Computed values

hybrid DFT (HSE06) predicts that a neutral Mo vacancy (next to 1 Co, 10 Mo and 3 Ti) in TiMo6Co (C2/m) (24-atom cell) has an average DOS within approximately ±0.4 eV of the Fermi level of 0.639 states/eV per atom, a DOS spin polarization near E<sub>F</sub> of 9.35 %, a cell spin magnetic moment of 6.788 Bohr magnetons and a largest atomic spin magnetic moment of 2.118 Bohr magnetons.

DFT (r2SCAN) gives a sheet of RhSbS3 an ionisation energy of 5.22 eV.

HSE12 gives the (100) face of tetragonal BaGaAlTe<sub>4</sub> (P4/nbm) (8.4 Å film) a calculated minimum direct band gap of 2.788 eV.

vdW-DF3-opt1 predicts that a neutral Se vacancy (next to 1 Cd and 3 Zn) in rhombohedral CdZn<sub>3</sub>S<sub>2</sub>Se<sub>2</sub> (R3m) (32-atom cell) has a calculated largest spacing between adjacent energy levels near the Fermi level of 1.105 eV and a calculated E<sub>gap</sub> (HOMO-LUMO) of 1.105 eV.

DFT (r2SCAN) predicts that monoclinic GaAl<sub>2</sub>N<sub>3</sub> (C2/m) has a calculated minimum direct band gap of 4.144 eV. As measured, GaAl2N3 (alloy, P63mc) has a band gap of 4.87 eV (film, optical transmittance and reflectance).

vdW-DF3-opt1 gives a substitutional Pb dopant in α-tin (1 in 32) (remark: doubtful: it includes the strain energy of another functional's geometry) an energy of substitution of 0.40 eV.

r2SCAN+rVV10 predicts that the (110) surface of FeSi (Pm-3m) (13.5 Å film) has a work function Φ of 5.04 eV.

optPBE-vdW predicts that Heusler ScNi<sub>2</sub>Ga has an average DOS within approximately ±0.4 eV of the Fermi level of 0.675 states/eV per atom.

DFT (r2SCAN) predicts that tetragonal V<sub>3</sub>W<sub>5</sub> (P4/mmm) has a unit cell dimension a of 3.096 Å, a length of lattice vector c of 12.35 Å, a calculated density of 15.03 g/cm^3, a mean NN distance of 2.671 Å and a closest atom–atom distance of 2.667 Å.

r2SCAN+SOC gives the (100) face of monoclinic RbNaZnS<sub>2</sub> (C2/c) (10.1 Å film) a CBM depth below vacuum of 2.90 eV.

DFT (r2SCAN) gives the (001) face of monoclinic Ni<sub>4</sub>Au<sub>2</sub>Si<sub>7</sub> (C2/m) (22.4 Å film) an E<sub>surf</sub> of 1.97 J/m^2.

DFT (PBEsol) gives the (100) face of orthorhombic Nb<sub>3</sub>W<sub>3</sub>Mo<sub>2</sub> (Immm) (9.0 Å film) a work function Φ of 4.62 eV.

DFT-LDA gives the (010) surface of Ti2ZnGe3 (Amm2) (7.3 Å film) (remark: doubtful: it includes the strain energy of another functional's geometry) an E<sub>surf</sub> of 2.14 J/m^2.

DFT (r2SCAN) predicts that the (110) face of tetragonal TiPd<sub>4</sub> (I4/m) (13.1 Å film) has an E<sub>surf</sub> of 1.79 J/m^2.

r2SCAN+D4 gives the (001) face of orthorhombic Ca<sub>2</sub>MgO<sub>3</sub> (Immm) (14.6 Å film) an ionisation energy of 3.44 eV.

DFT (PBEsol) gives a P-on-Se substitution (6-fold site) in monoclinic CsGaSe<sub>2</sub> (C2) (1 in 16) a cell spin magnetic moment of 1 Bohr magnetons and a largest atomic spin magnetic moment of 0.403 Bohr magnetons.